Simulation summary

Bi2Te3 [R3m, No. 160], free-standing 2D crystal, 1 layer by HSE06+D3 => theoretical E_g (direct) 1.734 eV [observed: bulk Bi2Te3 (R-3m): smallest direct gap = 0.18 eV]
MgV2O6(001) surface [C2/c, No. 15], 8.1 Å film by HSE06 => theoretical E_g (direct) 4.562 eV
Ge2Si3(110) surface [C2/c, No. 15], 9.4 Å film, hydrogen-capped by N12-SX => theoretical E_g (direct) 2.868 eV
AuNbS3 [P21/m, No. 11] by HSE06+D3 => theoretical E_g (direct) 0.822 eV
Cu2GeSeTe2(100) surface [Imm2, No. 44], 6.4 Å film by HSE06 (remark: doubtful) => theoretical E_g (direct) 0.213 eV
Ga2TeS [P63mc, No. 186], free-standing 2D crystal, 2 layers by evGW0@r2SCAN => theoretical E_g (direct) 1.838 eV
ScGaO3 [C2/c], (001) surface, 5.3 Å film by HISS => theoretical E_g (direct) 5.634 eV
CaZnPH [R-3m] by HSE12 => theoretical E_g (direct) 3.334 eV
InAl3P4 [Cm, No. 8] by LDA => theoretical E_g (direct) 1.668 eV
Hf2Ti2SnS10 [C2/m, No. 12] by rev-vdW-DF2 => theoretical E_g (direct) 0.663 eV
MgSO4(110) surface [I41/amd, No. 141], 11.6 Å film by r²SCAN => theoretical E_g (direct) 6.076 eV
ZnV2O6(110) surface [Amm2, No. 38], 5.6 Å film by HISS => theoretical E_g (direct) 4.242 eV [observed: bulk ZnV2O6 (C2/m): smallest direct gap = 2.6 eV (powder, diffuse reflectance)]
RaTe [Fm-3m, No. 225] by HSE06 => theoretical E_g (direct) 2.834 eV
Rb2NbO3F, (100) thin film, about 10 Å thick by HSE06 => theoretical E_g (direct) 2.542 eV
Tl2HgSe2 [Pbam, No. 55] by EV93 => theoretical E_g (direct) 1.449 eV
ScPb2BiO6(010) surface [P21/c, No. 14], 8.8 Å film by HSE06 => theoretical E_g (direct) 2.452 eV
CsLiCdO2(010) surface [P-1, No. 2], 16.9 Å film by SCAN+rVV10 => theoretical E_g (direct) 1.740 eV
CaCdPH [P63mc], (11-20) surface, 6.3 Å film by HISS => theoretical E_g (direct) 2.424 eV
Na2Li2PbSb2 [R-3m, No. 166] by HSE06 => theoretical E_g (direct) 1.319 eV, hole eff. mass (directional harmonic avg.) 0.422 m_0
Cs2BeO2 [C2/m], (010) surface, 5.9 Å film by HSE06 => theoretical E_g (direct) 2.814 eV
GaSBr [Pmn21, No. 31], free-standing 2D crystal, 1 layer by HSE06+D3 => theoretical E_g (direct) 3.691 eV
P [P-3m1, No. 164], free-standing 2D crystal, 2 layers by rev-vdW-DF2 => theoretical E_g (direct) 1.727 eV [observed: P (Cmce): optical gap = 1.73 eV (nanostructure, 1 layer, 77 K, polarised reflectance)]
WMoS2Te2 [Pm, No. 6], free-standing 2D crystal, 2 layers by HSE06 => theoretical E_g (direct) 1.479 eV
ZrS2, (001) thin film, about 13 Å thick by HISS+SOC => theoretical E_g (direct) 1.616 eV